{"compound": "rock-salt SrO", "space_group": "Fm-3m", "system": "-1% biaxial strain in the (111) plane", "experimental value": "unstrained SrO (Fm-3m): band gap = 5.7 eV", "method": "PBEsol+D3", "calculated band gap [eV]": 3.12}
{"compound": "hexagonal CdSe", "system": "at 3 GPa", "experimental value": "CdSe (P63mc) at ambient pressure: electron mass = 0.13 m_e (at Γ)", "method": "DFT (LDA)", "electron effective mass [m_e]": 0.05}
{"compound": "α-AlF3", "system": "biaxially strained by +3% in the (0001) plane", "method": "DFT-PBEsol", "energy relative to the unstrained cell [meV/atom]": 1.783, "mean in-plane stress, positive in tension [GPa]": 1.645}
{"compound": "vanadium iron antimonide (VFeSb)", "space_group": "F-43m, #216", "system": "at 2 GPa", "experimental value": "VFeSb (half-Heusler, F-43m) at ambient pressure: thermal conductivity = 13 W/(m K) (298 K)", "method": "DFT-PBEsol", "lowest optical phonon at the zone centre (negative if imaginary) [cm⁻¹]": 228.2, "mean lattice thermal conductivity at 300 K [W/(m K)]": 25.62, "mean lattice thermal conductivity at 300 K with a single isotope of each element [W/(m K)]": 25.91}
{"compound": "gallium aluminum nitride (GaAl2N3)", "space_group": "P3m1, #156", "method": "DFT (r2SCAN)", "formation energy [eV/atom]": -1.33}
{"compound": "Ta-Ru compound TaRu3", "space_group": "Pm-3m, #221", "method": "DFT-PBEsol", "elastic constant C44 [GPa]": 189.3, "Poisson's ratio (Hill average)": 0.290, "longitudinal speed of sound in a polycrystal [km/s]": 6.000, "transverse speed of sound in a polycrystal [km/s]": 3.260, "elastic Debye temperature [K]": 445.9}
{"compound": "alpha-LaC2", "system": "biaxially strained by +2% in the (001) plane", "method": "SevenNet-0 (machine-learned potential)", "energy relative to the unstrained cell [meV/atom]": 8.091, "mean in-plane stress, positive in tension [GPa]": 3.611}
{"compound": "zinc-blende SiGe", "space_group": "F-43m, #216", "system": "-2.4% biaxial strain in (001), no Poisson relaxation", "method": "Tersoff (force field)", "lowest optical phonon at the zone centre (negative if imaginary) [cm⁻¹]": 467.2}
{"compound": "beta-tin Si", "experimental value": "Si (Fd-3m): volume = 20.02 Å³/atom (298 K, diffraction)", "method": "PET-OMat-S (machine-learned potential)", "volume [Å³/atom]": 15.3}
{"compound": "AuPd2InSn2", "space_group": "P-3m1", "method": "PET-MAD-S 1.6 (machine-learned potential)", "elastic constant C44 [GPa]": 2.30, "Poisson's ratio (Hill average)": 0.445}
{"compound": "Nb2AlC MAX phase", "space_group": "P63/mmc", "method": "revPBE", "density of states within about 0.2 eV of the Fermi level [states/eV per atom]": 0.395}
{"compound": "B2 ZrRu", "system": "biaxially strained by -3% in the (001) plane", "method": "DFT (r2SCAN)", "remark": "doubtful", "mean Fermi velocity [10⁵ m/s]": 6.561}
{"compound": "rock-salt CdO", "method": "BLYP", "density of states within about 0.2 eV of the Fermi level [states/eV per atom]": 0.043}
{"compound": "L12 HfRh3", "system": "biaxially strained by -3.6% in the (001) plane", "experimental value": "unstrained HfRh3 (Cu3Au type, Pm-3m): band gap = 0 eV (a metal, no gap)", "method": "DFT-PBE", "calculated band gap [eV]": 0.00}
{"compound": "sodium thallium selenide (NaTlSe2)", "space_group": "R-3m, #166", "method": "DFT-PBEsol", "volume [Å³/atom]": 25.0}
{"compound": "zinc-blende GaAs", "space_group": "F-43m, #216", "experimental value": "volume = 22.59 Å³/atom (diffraction)", "method": "DFT (r2SCAN)", "volume [Å³/atom]": 22.7}
{"compound": "w-BN", "space_group": "P63mc", "experimental value": "Knoop hardness = 3400 kgf/mm² (wurtzite), longitudinal speed of sound = 16000 m/s (wurtzite, orientational average, inelastic X-ray scattering); BN (F-43m): Poisson's ratio = 0.12 (single crystal, dense-aggregate value from single-crystal elastic constants); BN (cubic, F-43m): shear modulus = 409 GPa (isotropic average); BN (hexagonal, P63/mmc): Young's modulus = 85.5 GPa (ceramic, 298 K, hot-pressed, parallel to pressing direction)", "method": "PET-OMAD-S (machine-learned potential)", "shear modulus (Hill average) [GPa]": 359.4, "Young's modulus (Hill average) [GPa]": 812.1, "energy relative to the zinc blende structure [meV/atom]": 21.87, "Poisson's ratio (Hill average)": 0.130, "Vickers hardness (empirical estimate) [GPa]": 54.27, "longitudinal speed of sound in a polycrystal [km/s]": 15.52}
{"compound": "wurtzite InN", "space_group": "P63mc", "system": "+1.5% biaxial strain in the (0001) plane", "method": "DFT-PBE", "energy relative to the unstrained cell [meV/atom]": 5.201, "mean in-plane stress, positive in tension [GPa]": 3.338}
{"compound": "hcp Sc", "space_group": "P6_3/mmc, #194", "experimental value": "shear modulus = 29.4 GPa (α, hcp, 300 K), Young's modulus = 74.4 GPa (CRC handbook value), C11 = 99.3 GPa (α, hcp, 300 K), C12 = 39.7 GPa (single crystal), C13 = 29.4 GPa (hcp, single crystal, 298 K)", "method": "DFT-PBEsol", "mean Fermi velocity [10⁵ m/s]": 2.376, "shear modulus (Hill average) [GPa]": 34.23, "Young's modulus (Hill average) [GPa]": 85.73, "elastic constant C11 [GPa]": 107.0, "elastic constant C12 [GPa]": 39.26, "elastic constant C13 [GPa]": 30.17}
{"compound": "ZrSc3Ru4", "space_group": "Im-3m", "method": "PET-OMAD-S (machine-learned potential)", "transverse speed of sound in a polycrystal [km/s]": 2.693, "elastic Debye temperature [K]": 356.4}
{"compound": "Sn3SiO8", "space_group": "Immm, #71", "method": "DFT-PBEsol", "density [g/cm³]": 6.397, "mean distance to the nearest neighbour [Å]": 1.905, "lattice constant a [Å]": 6.168, "lattice constant b [Å]": 6.558, "lattice constant c [Å]": 6.574, "mean distance from Sn to its 6 nearest neighbours [Å]": 2.059}
{"compound": "ilmenite-type MgGeO3", "space_group": "R-3", "experimental value": "longitudinal speed of sound = 7.97 km/s (ilmenite structure, polycrystal), transverse speed of sound = 4.21 km/s (ilmenite structure, polycrystal)", "method": "DFT-PBEsol", "elastic constant C13 [GPa]": 84.36, "elastic constant C33 [GPa]": 291.7, "elastic constant C44 [GPa]": 85.59, "Poisson's ratio (Hill average)": 0.264, "longitudinal speed of sound in a polycrystal [km/s]": 7.946, "transverse speed of sound in a polycrystal [km/s]": 4.502}
{"compound": "Ca2AsCl", "space_group": "R-3m", "method": "PET-OMAD-S (machine-learned potential)", "lowest optical phonon at the zone centre (negative if imaginary) [cm⁻¹]": 82.36}
{"compound": "Ag-Cu-Al compound Ag2CuAl", "space_group": "P3m1, #156", "method": "DFT-PBEsol", "volume [Å³/atom]": 15.1}
{"compound": "TiAlCu2", "space_group": "P4mm", "system": "on the lattice of TiCoCu2", "method": "optB88-vdW", "density of states within about 0.2 eV of the Fermi level [states/eV per atom]": 0.549, "mean Fermi velocity [10⁵ m/s]": 3.594}
{"compound": "hafnium niobium carbide (HfNbC2)", "space_group": "R-3m, #166", "method": "DFT-PBEsol", "remark": "without LO-TO splitting", "highest zone-center phonon [cm-1]": 698}
{"compound": "TiCuAl2", "space_group": "P3m1", "method": "PET-MAD-S 1.6 (machine-learned potential)", "lowest optical phonon at the zone centre (negative if imaginary) [cm⁻¹]": 88.40}
{"compound": "zincblende MgTe", "experimental value": "band gap = 3.5 eV (quoted in the Experimental column of Table 1)", "method": "HSEsol", "calculated band gap [eV]": 3.14}
{"compound": "magnesium zinc oxide (MgZnO2)", "space_group": "P3m1, #156", "experimental value": "Mg0.5Zn0.5O (alloy): band gap = 4.5 eV (film, metastable solid solution)", "method": "DFT-PBE", "calculated band gap [eV]": 1.83}
{"compound": "Ga3NP2", "space_group": "I-4m2, #119", "method": "DFT-PBEsol", "calculated band gap [eV]": 0.22}
{"compound": "Pt-Al compound PtAl3", "space_group": "P-6m2, #187", "method": "DFT-PBEsol", "volume [Å³/atom]": 15.6}
{"compound": "gallium aluminum antimonide (GaAlSb2)", "space_group": "P-4m2, #115", "system": "+2.4% biaxial strain in (001), no Poisson relaxation", "method": "PBEsol+D3(BJ)", "remark": "doubtful: the gap is so narrow that the bands may be inverted", "hole mass (harmonic mean over directions) [m_e]": 0.072}